{"compound": "In4P2BiSb", "space_group": "Pm", "system": "Pm order with 50% unlike pairs", "method": "PET-MAD-S 1.6 (machine-learned potential)", "E − E(Pmm2 ordering) [meV/atom]": 0.496}
{"compound": "CoMoWTi", "space_group": "Imm2, orthorhombic", "system": "+1% [010] uniaxial strain", "method": "LDA", "magnetization M [Bohr magnetons per atom]": 0.09}
{"compound": "Ni2VSi", "space_group": "P21/m, monoclinic", "system": "at p = 20 GPa", "method": "PBEsol", "electronic density of states near the Fermi level (within about 0.2 eV) [states/eV per atom]": 0.646}
{"compound": "Te2SeSO8", "space_group": "Cm", "method": "PET-OMat-S (machine-learned potential)", "V/N [Å³/atom]": 16.3}
{"compound": "SnPb3Te4", "space_group": "C2/m, monoclinic", "method": "r2SCAN", "remark": "doubtful", "harmonic mean of the directional hole effective masses [m_e]": 0.109}
{"compound": "SnNiMn2", "space_group": "P4/mmm, tetragonal", "method": "PBEsol", "electronic density of states near the Fermi level (within about 0.2 eV) [states/eV per atom]": 0.875, "average Fermi velocity [10⁵ m/s]": 2.381, "spin polarization ratio near the Fermi energy [%]": -23.09, "largest local spin magnetic moment μ_spin [Bohr magnetons]": 2.760}
{"compound": "CoPS", "space_group": "Pca21", "method": "r2SCAN", "remark": "doubtful", "harmonic mean of the directional hole effective masses [m_e]": 0.505}
{"compound": "Al4Ti", "space_group": "I4/m, tetragonal", "method": "r2SCAN", "density [g/cm^3]": 3.259, "mean distance to the closest neighbouring atom [Å]": 2.740, "lattice parameter a [Å]": 6.452, "unit-cell edge length c [Å]": 3.813, "average of the 12 shortest interatomic distances from the Ti site [Å]": 2.811}
{"compound": "ZnIr2Cr", "space_group": "P4/mmm, tetragonal", "method": "MACE-MPA-0 (machine-learned potential)", "remark": "without LO-TO splitting", "highest-frequency Γ mode without LO–TO splitting [cm-1]": 280}
{"compound": "W2CrCN2", "space_group": "I4/mmm, tetragonal", "method": "v2-sregTM", "electronic density of states near the Fermi level (within about 0.2 eV) [states/eV per atom]": 0.606}
{"compound": "Al2Tl2Se3Te", "space_group": "Pm, monoclinic", "method": "r²SCAN+D3(BJ)", "calculated electronic band gap [eV]": 1.02}
{"compound": "AgBC4N4", "space_group": "P-43m, cubic", "method": "r2SCAN", "V/N [Å³/atom]": 18.9}
{"compound": "Hf3NiC", "space_group": "Cmcm", "method": "PET-OMAD-S (machine-learned potential)", "remark": "without LO-TO splitting", "highest-frequency Γ mode without LO–TO splitting [cm-1]": 569}
{"compound": "ZnScCsF6", "space_group": "P312, trigonal", "method": "SevenNet-0 (machine-learned potential)", "remark": "without LO-TO splitting", "highest-frequency Γ mode without LO–TO splitting [cm-1]": 465}
{"compound": "Co5Pd3", "space_group": "R3m", "system": "no spin", "method": "r2SCAN", "electronic density of states near the Fermi level (within about 0.2 eV) [states/eV per atom]": 2.305, "ΔE vs. the FM-initialized calculation [meV per Co atom]": 699.0}
{"compound": "InGaN2", "space_group": "P3m1", "method": "PBEsol", "arithmetic mean of the Voigt and Reuss shear moduli [GPa]": 70.27, "aggregate Young's modulus Y (VRH) [GPa]": 183.0, "elastic constant C11 [GPa]": 249.2, "elastic constant C12 [GPa]": 105.9, "elastic constant C13 [GPa]": 93.28}
{"compound": "Pb5S3SeTe", "space_group": "R3m, rhombohedral", "method": "PBEsol", "calculated min. direct gap [eV]": 0.305}
{"compound": "Ba4Rh2AgAuN2", "space_group": "I4/mmm", "method": "TM", "electronic density of states near the Fermi level (within about 0.4 eV) [states/eV per atom]": 0.428}
{"compound": "SnPtZn", "space_group": "F-43m, cubic", "method": "SCAN+rVV10", "electronic density of states near the Fermi level (within about 0.2 eV) [states/eV per atom]": 0.356, "average Fermi velocity [10⁵ m/s]": 11.45}
{"compound": "Sc2BiSb", "space_group": "P-6m2", "method": "MACE-MPA-0 (machine-learned potential)", "transverse acoustic velocity vT in polycrystalline form [km s⁻¹]": 2.371, "Debye temperature from elastic constants [K]": 262.4}
{"compound": "ZrTiTa2Si4Ge4", "space_group": "Pmm2", "method": "MACE-MPA-0 (machine-learned potential)", "V/N [Å³/atom]": 16.7}
{"compound": "AlCr2", "space_group": "P-3m1, trigonal", "system": "spin spiral, turn angle 120°", "method": "LDA", "magnetization M [Bohr magnetons per atom]": 0.00}
{"compound": "Al4GaY2Si", "space_group": "Amm2, orthorhombic", "system": "+1.5% (001) biaxial strain", "method": "HSE06", "calculated electronic band gap [eV]": 0.00}
{"compound": "Li2HfF6", "space_group": "P-31m", "system": "at 6 GPa", "method": "PBEsol", "calculated min. direct gap [eV]": 7.741}
{"compound": "Ti2Zr2Ge3", "space_group": "C2/m, monoclinic", "method": "LDA", "remark": "doubtful: it includes the strain energy of another functional's geometry", "ΔHf [eV atom⁻¹]": -0.39}
{"compound": "Al2Pt2Lu", "space_group": "P4/nmm, tetragonal", "system": "+2% [110] uniaxial strain", "method": "LAK", "calculated electronic band gap [eV]": 0.00}
{"compound": "Ca3Fe2O4Cl2", "space_group": "I4/mmm", "method": "PET-OMat-S (machine-learned potential)", "V/N [Å³/atom]": 15.5}
{"compound": "WZnO4", "space_group": "P2/c, monoclinic", "system": "+2% (010) biaxial strain", "method": "HSE06", "longest O–X distance (X = first-shell neighbor) [Å]": 2.127, "(010) out-of-plane strain [%]": -1.999}
{"compound": "CuO2", "space_group": "P42/mnm, tetragonal", "method": "LDA", "V/N [Å³/atom]": 9.1, "experimental value": "CuO2 (Fmmm): volume 18.93 Å³/atom (diffraction)"}
{"compound": "Tl2TeO4", "space_group": "I4/mmm", "method": "r2SCAN", "harmonic mean of the directional hole effective masses [m_e]": 0.880, "arithmetic mean of the Voigt and Reuss shear moduli [GPa]": 22.89, "aggregate Young's modulus Y (VRH) [GPa]": 59.33, "elastic constant C11 [GPa]": 186.2, "elastic constant C12 [GPa]": 11.38}
{"compound": "GaSiGe2C3N", "space_group": "Pm, monoclinic", "method": "PBEsol", "V/N [Å³/atom]": 11.4}
{"compound": "Cr2MoC", "space_group": "Cmcm, orthorhombic", "method": "PBEsol+DMFT", "largest long-lived d-shell local moment in the paramagnetic state [Bohr magnetons]": 0.166, "maximum equal-time d-shell moment [Bohr magnetons]": 1.900, "effective mass enhancement": 1.217}